Computed values

| Crystal | Symmetry | Method | Electronic permittivity by r2SCAN | measured |
|---|---|---|---|---|
| TlCuThTeSe$_2$ | Cmcm, No. 63 | r2SCAN | 7.97 | - |
| CsAuO | I4/mmm, No. 139 | r2SCAN | 3.88 | - |
| BaGaGeH | P3m1, No. 156 | r2SCAN | 15.31 | - |
| wolframite-type MgWO4 | P2/c | r2SCAN | 4.12 | - |
| Li$_2$CdSiO$_4$ | I$\bar{4}$2m, No. 121 | r2SCAN | 3.12 | - |
| BiTiSbO6 | P312 | r2SCAN | 5.41 | - |
| double perovskite Sr$_2$InSbO$_6$ | - | r2SCAN | 3.94 | - |
| Sr2RuH6 | Fm-3m | r2SCAN | 4.03 | - |
| SrCd$_2$As$_2$ | P$\bar{3}$m1, No. 164 | r2SCAN | 11.24 | - |
| InGaPS | P$\bar{3}$m1, No. 164 | r2SCAN | 7.87 | - |
| Mg$_2$B$_2$O$_5$ | P$\bar{1}$, No. 2 | r2SCAN | 2.69 | - |
| CsLiMoO$_4$ | I$\bar{4}$, No. 82 | r2SCAN | 2.58 | CsLiMoO4 (cubic, point group -43m, F-43m): electronic permittivity = 2.468 (single crystal, prism coupling with Sellmeier fit) |
| La$_3$Ga$_5$SnO$_{14}$ | P321, No. 150 | r2SCAN | 3.80 | - |
| SrTa$_2$V$_2$O$_{11}$ | Cm, No. 8 | r2SCAN | 4.17 | - |
| antifluorite Rb$_2$Te | - | r2SCAN | 3.21 | - |
| CuCd$_2$AlTe$_4$ | I$\bar{4}$2m, No. 121 | r2SCAN | 8.04 | - |